DFT results

Q: What does GGA-PBE give for Ta3Nb3Ge2 (space group R32) (+1.5% uniaxial strain along [0001])?
A: The electronic density of states near the Fermi level (within about 0.2 eV) is 1.206 states/eV per atom, the strain energy per atom is 1.522 meV/atom and the uniaxial stress (tension positive) is 2.036 GPa.

Task: estimate the GGA-PBEsol result for HfZrO4 (space group Cmmm) (-3% biaxial strain in the (001) plane, other dimensions held).
Answer: strain energy per atom 36.14 meV/atom and ⟨σ$_∥$⟩ (tension positive) -15.98 GPa

Task: estimate the PET-OMAD-S (machine-learned potential) result for PtAu (space group No. 221).
Answer: energy per atom referenced to the Pm structure 77.29 meV/atom

Q: What does PET-MAD-S 1.6 (machine-learned potential) give for wurtzite CdS (space group No. 186) (-2% uniaxial strain along [11-20])?
A: The cell volume per atom is 25.2 Å^3/atom.
Experiment gives unstrained CdS (P63mc) a volume of 25.12 Å³/atom (diffraction).

Q: What does r²SCAN give for FePS3 (space group C2/m) (+2.4% biaxial strain in the (001) plane) (remark: not the ground state)?
A: The total magnetic moment per atom is 0.00 Bohr magnetons per atom.

Task: estimate the PET-OMat-S (machine-learned potential) result for In4PSb3 (space group Amm2).
Answer: bulk modulus K 41 GPa

Q: What does PW91 give for AgTe (space group F-43m)?
A: The electronic density of states near the Fermi level (within about 0.2 eV) is 0.893 states/eV per atom and the Fermi-surface average of v$_F$ is 5.438 10⁵ m/s.

Task: estimate the PET-MAD-S 1.6 (machine-learned potential) result for InBP$_2$ (space group No. 160) (remark: without LO-TO splitting).
Answer: highest phonon wavenumber at q = 0 (without LO–TO splitting) 718 1/cm

Task: estimate the DFT-LDA result for Li2ScYS4 (space group C2/m) (on the lattice of Li2ScBiS4).
Answer: orientationally averaged effective hole mass (harmonic average) 0.916 m₀

Task: estimate the GGA-PBE result for BaPbSn$_2$O$_6$ (space group No. 123) (+0.5% uniaxial strain along [001]).
Answer: cell volume per atom 14.3 Å^3/atom

Q: What does GGA-PBEsol give for Hf$_2$Nb$_2$TiC$_5$ (space group No. 107)?
A: The theoretical E$_g$ is 0.00 eV.

Q: What does r²SCAN give for MgCdZnO3 (space group Cm)?
A: The minimum first-shell distance around Mg is 1.942 Å and the maximum first-shell bond length around magnesium is 2.020 Å.

Q: What does optB88-vdW give for W$_2$Se$_3$Te (space group No. 156) (+2% biaxial strain in the (0001) plane)?
A: The effective mass of electrons is 0.49 m₀.

Task: estimate the GGA-PBEsol result for Rb$_4$Sb$_3$Br$_3$ (space group No. 8) (remark: doubtful).
Answer: electronic density of states near the Fermi level (within about 0.2 eV) 0.277 states/eV per atom

Task: estimate the GLLB-SC result for Y$_2$TaNbO$_8$ (space group No. 3) (at 12 GPa).
Answer: orientationally averaged effective hole mass (harmonic average) 2.190 m₀

Q: What does DFT-LDA give for Mn$_3$AgZn$_4$ (space group No. 65)?
A: The total magnetic moment per atom is 1.02 Bohr magnetons per atom.

Task: estimate the GGA-PBEsol result for KCdSb (space group No. 129) (+3% biaxial strain in the (001) plane, other dimensions held).
Answer: ⟨σ$_∥$⟩ (tension positive) 1.647 GPa

Q: What does HSE06@PBE give for cubic WO$_3$ (-3% biaxial strain in the (110) plane)?
A: The theoretical E$_g$ is 2.06 eV.
Experimentally, unstrained WO3 (phase not stated) has a band gap of 2.7 eV (indirect, approximate).

Q: What does GGA-PBE give for NiAuMg$_2$ (space group No. 123)?
A: The electronic density of states near the Fermi level (within about 0.2 eV) is 0.456 states/eV per atom and the Fermi-surface average of v$_F$ is 6.741 10⁵ m/s.

Task: estimate the r²SCAN result for hcp Rh (+1% uniaxial strain along [0001]).
Answer: cell volume per atom 13.9 Å^3/atom
In the lab, unstrained Rh (Fm-3m) shows a volume of 13.75 Å³/atom (diffraction).

Q: What does r2SCAN+rVV10 give for Ca2Pb3Sn3 (space group P-4m2) (+1.5% biaxial strain in the (001) plane) (remark: doubtful)?
A: The electronic density of states near the Fermi level (within about 0.2 eV) is 0.403 states/eV per atom.

Q: What does GGA-PBE give for BaCuCoAs$_2$ (space group No. 119) (-3% biaxial strain in the (001) plane, other dimensions held)?
A: The mean nearest-neighbour (NN) spacing is 2.566 Å, the minimum first-shell distance around Cu is 2.371 Å and the maximum first-shell bond length around copper is 2.371 Å.

Q: What does r2SCAN+rVV10 give for Sr$_2$HfTiO$_6$ (space group No. 25) (+3% biaxial strain in the (010) plane, other dimensions held) (remark: doubtful)?
A: The effective mass of electrons is 1.74 m₀.

Q: What does PET-MAD-S 1.6 (machine-learned potential) give for Sc2PBr (space group P4/mmm)?
A: The G$_{VRH}$ is 19.06 GPa, the Young's modulus (Voigt–Reuss–Hill average) is 53.05 GPa and the frequency of the highest optical mode at Γ in the computed cell is 205.1 1/cm.

Q: What does GFN1-xTB (tight binding) give for Sn$_2$Si$_3$CGe$_4$ (space group No. 160)?
A: The lowest q = 0 optical phonon frequency ν$_{opt}$ (minus sign if imaginary) is 15.62 1/cm.

Task: estimate the DFT-LDA result for a two-dimensional crystal of SnPtS$_4$ (+1% uniaxial strain along a shortest lattice vector).
Answer: effective mass of electrons 0.49 m₀

Q: What does PET-OMat-S (machine-learned potential) give for LiZr2S4 (space group C2/m) (-3.6% biaxial strain in the (100) plane)?
A: The cell volume per atom is 19.5 Å^3/atom.

Task: estimate the r²SCAN result for Co2IrSi6 (space group Immm) (remark: doubtful: it includes the strain energy of another functional's geometry).
Answer: formation energy -0.44 eV/atom

Task: estimate the GGA-PBE result for Zn$_3$Ga (space group No. 71).
Answer: maximum first-shell bond length around gallium 2.952 Å

Q: What does PET-MAD-S 1.6 (machine-learned potential) give for defect chalcopyrite HgIn$_2$Se$_4$ (+0.75% biaxial strain in the (001) plane) (remark: without LO-TO splitting)?
A: The highest phonon wavenumber at q = 0 (without LO–TO splitting) is 211 1/cm.

Q: What does r2SCAN+D3(BJ) give for In$_5$GaN$_6$ (space group No. 156) (remark: doubtful: it includes the strain energy of another functional's geometry)?
A: The formation energy is -0.17 eV/atom.

Task: estimate the GGA-PBEsol result for Pb$_2$TiSnO$_6$ (space group No. 25) (at 4 GPa).
Answer: unit-cell parameter a 3.970 Å, lattice constant b 7.882 Å, c-axis lattice parameter 4.075 Å, D$_{calc}$ 8.816 g/cm3, mean nearest-neighbour (NN) spacing 2.039 Å and minimum first-shell distance around Sn 1.985 Å